First-principles data

HSE run on NaLiGeTeO6 (R3, No. 146) finished: volume = 11.8 Å³/atom
MACE-MPA-0 (machine-learned potential) run on PbCdTe2 (P3m1, No. 156) finished: volume = 42.5 Å³/atom
GGA-PBEsol run on RuTi2O6 (P312) finished: volume = 10.2 Å³/atom
MACE-MPA-0+D3(BJ) (machine-learned potential) run on NS2 (P42nm), at 2 GPa finished: volume = 17.8 Å³/atom
r²SCAN run on Ba2MnTeO6 (Fm-3m) finished: volume = 13.9 Å³/atom; vs measured: volume = 13.84 Å³/atom (100 K, diffraction)
r2SCAN+rVV10 run on Pb3Hg3S4Te2 (P3m1, No. 156) finished: volume = 33.5 Å³/atom
GGA-PBEsol run on Mg3LaPr2Ag3 (Amm2) finished: volume = 24.5 Å³/atom
PET-OMat-S (machine-learned potential) run on MgBiF6 (R-3m, No. 166), at a pressure of 8 GPa finished: volume = 12.4 Å³/atom
GGA-PBEsol run on Sr2LuFeO6 (Fm-3m, No. 225) (remark: not the ground state) finished: volume = 12.5 Å³/atom
GGA-PBEsol run on CeRhIn (P-62m, No. 189), (0001) in-plane biaxial strain of -0.75% finished: volume = 21.0 Å³/atom
PET-OMat-S (machine-learned potential) run on elpasolite Cs2NaInCl6 finished: volume = 31.1 Å³/atom
r²SCAN run on Ta3NbMo2 (I4/mmm, No. 139), I4/mmm ordering, 67% unlike pairs finished: volume = 17.1 Å³/atom
MACE-MPA-0 (machine-learned potential) run on WCu3Ni4 (I4/mmm, No. 139) finished: volume = 11.9 Å³/atom
GAM run on CrFeH (Pmma, No. 51) finished: volume = 7.8 Å³/atom
r2SCAN+rVV10 run on Nb6NiAu (Pm-3, No. 200) finished: volume = 16.9 Å³/atom
r²SCAN run on WCo2Zn (P4/mmm, No. 123) finished: volume = 12.1 Å³/atom